Hf3Si3N8 (R3) by DFT-PBEsol => calculated direct gap Eg,dir 2.721 eV
CuP2 (P21/c, no. 14), +2.25% shear strain between [010] and [001] by DFT-HSE06 => calculated direct gap Eg,dir 1.575 eV
gray selenium (Se), +1.5% uniaxial strain along [11-20] by HSE06@PBE => calculated direct gap Eg,dir 1.121 eV [measured: unstrained Se (P3221): smallest direct gap = 1.95 eV (at an unstated temperature)]
CdSnPBi (R3m) by DFT-r2SCAN (remark: doubtful: the gap is so narrow that the bands may be crossed or inverted) => calculated direct gap Eg,dir 0.061 eV
TaVSe5 (Pm, no. 6) by PBE+U => calculated direct gap Eg,dir 0.642 eV
SrHBr (P4/nmm) by DFT-r2SCAN => calculated direct gap Eg,dir 4.208 eV
MoWSe4 (P-3m1, no. 164), -1.2% uniaxial strain along [11-20] by HSE06@PBE => calculated direct gap Eg,dir 2.013 eV [measured: unstrained MoWSe4 (alloy, P63/mmc): smallest direct gap = 1.56 eV (optical absorption at room temperature)]
cryolite-type Na3ScCl6, -0.8% biaxial strain in the (001) plane by DFT-HSE06 => calculated direct gap Eg,dir 5.709 eV
SnGeO4 (Cmmm, no. 65), +1.5% shear strain between [010] and [001] by PBE0@PBE => calculated direct gap Eg,dir 3.071 eV
HfGeSi4N8 (I-4, no. 82) by r²SCAN+SOC => calculated direct gap Eg,dir 2.781 eV
Mg2GeSiN4 (P21), +1% biaxial strain in the (010) plane by GLLB-SC => calculated direct gap Eg,dir 5.589 eV
TiSiC2 (R3m, no. 160), -1% biaxial strain in the (0001) plane by DFT-r2SCAN => calculated direct gap Eg,dir 1.618 eV
ScBiIn2O6 (P-3m1) by revPBE => calculated direct gap Eg,dir 2.245 eV
rock-salt PbTe (Fm-3m) by AM05 => calculated direct gap Eg,dir 0.786 eV [measured: smallest direct gap = 0.32 eV (rocksalt, 300 K)]
Bi2S3, sheet by DFT-HSE06 => calculated direct gap Eg,dir 2.042 eV
ScYN2 (P3m1, no. 156), on the lattice of ScInN2 by WC => calculated direct gap Eg,dir 2.826 eV